ZrMoS4 (P-6m2), As substituting for S (next to 3 Zr), 1 in 16 by PET-OMat-S (machine-learned potential) (remark: doubtful: it includes the strain energy of another functional's geometry) → ΔE_sub 2.3 eV
hexagonal InS (P-6m2, No. 187) by PBE+D3(BJ) → atomic volume 26 A^3/atom; vs measured: InS (Pnnm): volume 23.29 Å³/atom (diffraction)
monoclinic In2ScAlN4 (Pm, No. 6), O-for-N substitution (next to 3 In and 1 Sc), 25% O by DFT-PBEsol → unit-cell parameter a 5.944 Å, cell parameter along the b axis 3.377 Å, length of lattice vector c 5.896 Å, average bond length at the dopant site (4 nearest neighbors) 2.147 Å, change in average atomic volume 1.722 %
monoclinic GaAl5Sb5As (Pm, No. 6) by DFT-PBE → reciprocal of the direction-averaged inverse hole effective mass 0.160 mₑ